At the GGA-PBE level, Sn$_3$Cu$_2$Ni$_6$Pd (space group P$\bar{3}$m1) (at 4.5 GPa) shows an average DOS within approximately ±0.4 eV of the Fermi level of 0.576 states/eV per atom.
According to GGA-PBE, HfNbO4 (space group P-4m2) (uniaxial ε_[110] = -3.6%, ε⊥ = 0) has an average DOS within approximately ±0.2 eV of the Fermi level of 0.660 states/eV per atom and a longitudinal stress in uniaxial tension (+) or compression (−) of -16.69 GPa.
At the GFN1-xTB (tight binding) level, GeSi2 (space group Cm) (+0.8% uniaxial strain along [010]) shows a ΔE vs. the undeformed cell of 0.472 meV/atom and a longitudinal stress in uniaxial tension (+) or compression (−) of 0.784 GPa.
At the LDA level, MoTaS$_4$ (space group P$\bar{6}$m2) (-1.2% biaxial strain parallel to (0001)) shows an average DOS within approximately ±0.2 eV of the Fermi level of 0.392 states/eV per atom.
According to GGA-PBEsol, Cu$_3$CdO$_4$ (space group Pm) (+3.6% biaxial strain parallel to (001)) has a longest O bond length in the first coordination shell of 2.206 Å and an out-of-plane strain normal to (001) of -5.362 %.
According to optB88-vdW, WMo3S8 (space group P-6m2) (-2.4% biaxial strain in the (0001) plane, other dimensions held) (remark: doubtful: it includes the strain energy of another functional's geometry) has a ΔE vs. the undeformed cell of 9.134 meV/atom.
According to EAM (force field), NiCoFe (space group I4mm) has a compression modulus of 153 GPa. Experimentally, NiCoFe (alloy, Fm-3m) has a bulk modulus of 177 GPa (from single-crystal sound velocities).
According to GFN1-xTB (tight binding), rock-salt InAs (space group Fm-3m) (+1.6% uniaxial strain along [110], other dimensions held) has a ΔE vs. the undeformed cell of 2.220 meV/atom and a longitudinal stress in uniaxial tension (+) or compression (−) of 2.208 GPa.
At the PBE0@PBE level, WO$_3$ (space group Cmcm) (uniaxial strain ∥ [001]: +3.6%, transverse dimensions constant) shows a theoretical band gap of 3.3 eV. Experimentally, unstrained WO3 (P21/c) has a band gap of 2.8 eV (approximate).
According to PBE+D3, CdSiN2 (space group R3m) (at 8 GPa) has a min. optical phonon freq. at Γ (imag. as negative) of 101.8 cm^-1.
At the GGA-PBE level, Mo9CoB6 (space group I4/m) shows a theoretical band gap on the k-point mesh, which may exceed the true gap (0 if below 0.1 eV) of 0.00 eV.
According to WC, WSnAl$_2$O$_8$ (space group Cm) has a theoretical band gap of 2.0 eV.
According to PBE+D3(BJ), CuGaO2 (space group I4mm) (at 12 GPa) (remark: doubtful: the average over energy may be far from the value at the Fermi level itself, and can even change the other way) has an average DOS within approximately ±0.2 eV of the Fermi level of 0.256 states/eV per atom.
According to GGA-PBEsol, HfTiSnSiO8 (space group I-4m2) (at 16 GPa) has a hole effective mass m$_h$* harmonically averaged over directions of 1.369 m0.
According to GFN1-xTB (tight binding), GeSi$_2$N$_4$ (space group Cc) (+2% biaxial strain parallel to (001)) has an electron band mass of 0.64 m0.
According to GGA-PBE, La$_4$N$_2$O$_3$ (space group Pnnm) has a hole effective mass m$_h$* harmonically averaged over directions of 1.782 m0.
At the AM05 level, GeSi2O6 (space group C2) shows an electron band mass of 0.57 m0.
At the GGA-PBE level, RhCoAl2 (space group P4/mmm) (-0.75% uniaxial strain along [100]) shows a min. optical phonon freq. at Γ (imag. as negative) of 164.5 cm^-1.
At the PBE+U level, Sr3ZrMn2O9 (space group P63/mmc) shows a unit-cell edge length a of 5.634 Å and a c-axis lattice parameter of 14.06 Å.
At the GGA-PBEsol level, PbTiCSn (space group P3m1) (at 2 GPa) shows a theoretical band gap of 0.0 eV.
At the SCAN level, Nb$_4$Se$_3$ (space group R$\bar{3}$m) shows an average DOS within approximately ±0.2 eV of the Fermi level of 0.692 states/eV per atom.
At the GGA-PBEsol level, cubic perovskite SnPbO$_3$ shows an atomic volume of 13 Å³/atom. As measured, SnPbO3 (Fd-3m) has a volume of 15.39 Å³/atom (diffraction).
At the HSE06 level, Zr$_2$Lu$_2$O$_7$ pyrochlore shows a theoretical band gap of 3.9 eV.
At the MS2 level, GaCuCl$_4$ (space group Cmmm) (at 4 GPa) (remark: doubtful) shows an electron band mass of 0.35 m0.
According to LDA, FeZnO$_2$ (space group P4/mmm) (fixed CdFeO$_2$ cell) has an average DOS within approximately ±0.2 eV of the Fermi level of 0.595 states/eV per atom, a mean magnitude of the group velocity on the Fermi surface of 3.473 10⁵ m/s, a spin polarization near the Fermi level of -58.07 % and a maximum local spin moment of 2.717 μB.
At the GGA-PBEsol level, Al$_6$NiCoRu (space group P3m1) shows an average DOS within approximately ±0.2 eV of the Fermi level of 0.521 states/eV per atom.
At the SCAN level, FeInO$_3$ (space group P6$_3$/mmc) (shear strain of +1.8% between the [0001] and [11$\bar{2}$0] directions) shows a magnetic moment of 1.0 μB per atom.
According to GGA-PBE, diamond-cubic Ge has a mass per unit volume of 5.057 g/cm³, an average nearest-neighbor distance of 2.493 Å, a unit-cell edge length a of 5.757 Å and a closest interatomic contact involving germanium of 2.493 Å. Experiment gives it a density of 5.32 g/cm³ (diamond, 298 K) and a = 5.657 Å (α, cF8, 298 K).
According to PBE0@PBE, an atomically thin sheet of GaTe has an ionization potential (IP) of 6.0 eV.
At the PET-OMAD-S (machine-learned potential) level, Hf7V (space group P-6m2) (-1% biaxial strain in the (0001) plane) shows an atomic volume of 20 Å³/atom.
According to LDA, Rh (space group Fm$\bar{3}$m) (at 9 GPa) has an atomic volume of 13 Å³/atom. Experimentally, Rh (Fm-3m) at ambient pressure has a volume of 13.75 Å³/atom (diffraction).
According to GGA-PBEsol, inverse Heusler AlCoMn$_2$ (+1.6% biaxial strain parallel to (001)) (remark: doubtful) has a magnetic moment of 0.5 μB per atom. As measured, AlCoMn2 (F-43m) has a net moment of 0.482 μB/atom (on a polycrystal).